Compound; Space group; System; Method; Remark; Result; experiment
In2Cr3O12; Pbcn; element: O; r2SCAN; -; surface oxygen vacancy formation energy 2.60 eV; -
TbYSb2; P-3m1; hydrogen in an interstitial position; r²SCAN+rVV10; in a cell of 12 atoms; "single-atom hydrogen binding energy in the host -0.70 eV; partial atomic volume of a single added H atom 2.7 Å^3"; -
Ru2ZnSn; Fm-3m; -; PBEsol; -; calculated bandgap energy 0.00 eV; -
GaHfSe3; R3m; -; r²SCAN+rVV10; -; "density ρ 6.47 g/cc; formation energy ΔEcp relative to the most competing phases 0 meV/atom; atomisation energy per atom 4.76 eV per atom"; -
Lu2CuAl; P4/mmm; -; r2SCAN; -; ΔHf -0.34 eV per atom; -
Ti13P2S27; P3; no spin; HSE06+D3; -; cell volume per atom 17.8 Å³ per atom; -
Y3RuO7; C2221; -; HSE06; -; calculated bandgap energy 2.33 eV; -
TaZnGa2; Cmmm; -; PBEsol; -; "density ρ 10.38 g/cc; formation energy ΔEcp relative to the most competing phases 65 meV/atom; density of states at the Fermi level 0.30 per eV per atom"; -
eta-Ti3Cr3O; -; -; PBEsol; -; "density ρ 6.15 g/cc; formation energy ΔEcp relative to the most competing phases 4 meV/atom; density of states at the Fermi level 0.76 per eV per atom"; -
Cs15Na5CoMo9O40; P1; -; r²SCAN+U; -; "shear modulus 12 GPa; tensile modulus 31 GPa"; -
YGaF6; R-3; -; r2SCAN; -; "shear modulus 23 GPa; tensile modulus 42 GPa"; -
scheelite-type CaMoO4; -; -; r²SCAN+rVV10; -; magnetization M 0.00 μB per atom; -
Ti3Ga; I4/mmm; -; r2SCAN; -; incompressibility 114 GPa; -
Ca3LaNi6; P-3m1; -; a learned potential, on a structure that the potential relaxed and DFT didn't; -; "volume after relaxation with a machine-learning interatomic potential instead of DFT 22.45 Å³ per atom; energy of formation ΔEf from a machine-learned interatomic potential at the geometry optimized with that potential rather than DFT -0.132 eV per atom; ML-potential decomposition energy (negative if stable, structure relaxed by the potential and not by DFT) 60 meV/atom"; -
B19 WIr; Pmma; -; r2SCAN; -; magnetization M 0.00 μB per atom; -
LiGa2AsS2; I-4m2; -; r²SCAN+rVV10; -; magnetization M 0.00 μB per atom; -
HgCdSeS; R3m; -; the study of doping limits (r²SCAN+rVV10, against HSE06's band edges); -; "upper limit of the Fermi level under n-type doping, measured down from the CBM -0.60 eV; Fermi-level limit for hole doping, measured upward from the top of the valence band -0.29 eV"; -
Zn15PdSn8O32; Cmm2; -; r²SCANh; the magnetic order is undecided; "maximum atomic magnetic moment μ_max 1.22 Bohr magnetons; μ0M 0.04 T"; -
Pr2ScNbO7; Imma; -; r2SCAN; -; cell volume per atom 13.6 Å³ per atom; -
NaGe3P3; Pnma; -; HSE06; -; calculated min. direct gap 0.88 eV; -
KLaZn2Sb2O; P4/nmm; -; r²SCAN+rVV10; -; incompressibility 45 GPa; -
CuAl2O3(OH); P21/c; -; HSE06; -; calculated min. direct gap 4.16 eV; -
Ca9CdO10; C2/m; -; G0W0 from r²SCAN, before the exciton; -; calculated G0W0 band gap without excitonic effects 5.71 eV; -
Tl2S; Fd-3m; -; HSE06; -; "calculated min. direct gap 0.75 eV; calculated energy gap including spin-orbit interaction 0.64 eV"; Tl2S (R-3): band gap 1.2 eV
IrPt3Si2; P-62m; -; r2SCAN; -; magnetization M 0.00 μB per atom; -
Y4Hg3F18; I-43m; -; r2SCAN; -; ΔHf -3.40 eV per atom; -
MgSnN2; Pna21; -; r2SCAN; -; ΔHf -0.50 eV per atom; -
Sm2MgZrO6; P21/c; -; HSE06, of the electrons alone, at long wavelengths; -; "optical anisotropy Δn 0.055; index of refraction (n) 1.996"; -
Ti2V2C3; C2/m; -; r2SCAN; -; magnetization M 0.00 μB per atom; -
CuIn31P31At; R3m; -; r²SCAN+rVV10; -; calculated bandgap energy 0.75 eV; -
LiSr4B3N6; Im-3m; -; r2SCAN; -; cell volume per atom 14.7 Å³ per atom; volume 14.80 Å³/atom (diffraction)
BaMgSn; P4/nmm; -; r2SCAN; -; "shear modulus 22 GPa; tensile modulus 55 GPa"; -